formula; symmetry; method; result; observed
vacancy-ordered double perovskite K₂SnBr₆; Fm-3m, No. 225; hybrid DFT (HSE06); "ε_inf 3.29; index of refraction (n) 1.81; birefringence δ 0.000; sub-bandgap reflectance 0.084; high-frequency polarizability α_∞ 29.8 Å³ per formula unit"; -
Eu₇Cl₂F₁₂; P-6, No. 174; r²SCAN and HSE06; "ε_inf 2.79; ionic contribution to the dielectric constant 6.81; index of refraction (n) 1.67; birefringence δ 0.009; sub-bandgap reflectance 0.063; high-frequency polarizability α_∞ 30.0 Å³ per formula unit"; -
MnV2Se4; C2/m; r²SCAN and PBEsol+U; "ε_inf 20.2; ionic contribution to the dielectric constant 3.65; index of refraction (n) 4.50; birefringence δ 1.578; sub-bandgap reflectance 0.405; high-frequency polarizability α_∞ 29.1 Å³ per formula unit"; -
BaYS₂F; P4/mmm, No. 123; r²SCAN and r²SCAN+rVV10; "ε_inf 4.53; index of refraction (n) 2.13; birefringence δ 0.247; sub-bandgap reflectance 0.130; high-frequency polarizability α_∞ 15.8 Å³ per formula unit; largest ω_LO among the polar modes 518 cm^-1"; -
Y₂CuAuO₄; P-6m2, No. 187; DFT (r2SCAN); "ε_inf 4.89; ionic contribution to the dielectric constant 5.79; index of refraction (n) 2.21; birefringence δ 0.135; sub-bandgap reflectance 0.142; high-frequency polarizability α_∞ 17.1 Å³ per formula unit"; -
Mg₅ZnO₆; C2/m, No. 12; DFT (r2SCAN); "ε_inf 3.23; ionic contribution to the dielectric constant 8.12; index of refraction (n) 1.80; birefringence δ 0.001; sub-bandgap reflectance 0.081; high-frequency polarizability α_∞ 11.4 Å³ per formula unit"; -
Sr2YAlTe5; Cmc21; r²SCAN and r²SCAN+rVV10; "ε_inf 6.99; ionic contribution to the dielectric constant 7.02; index of refraction (n) 2.64; birefringence δ 0.086; sub-bandgap reflectance 0.203; high-frequency polarizability α_∞ 47.4 Å³ per formula unit"; -
hexagonal ZnIn₂S₄; P-3m1, No. 164; r²SCAN and r²SCAN+rVV10; "ε_inf 6.10; ionic contribution to the dielectric constant 4.41; index of refraction (n) 2.47; birefringence δ 0.053; sub-bandgap reflectance 0.180; high-frequency polarizability α_∞ 24.3 Å³ per formula unit"; "ZnIn2S4 (R3m): refractive index 2.5 (single crystal, at 480 nm, interference fringes at 10 micrometre wavelength); ZnIn2S4 (layered): electronic permittivity 6 (in the basal plane, 300 K, infrared)"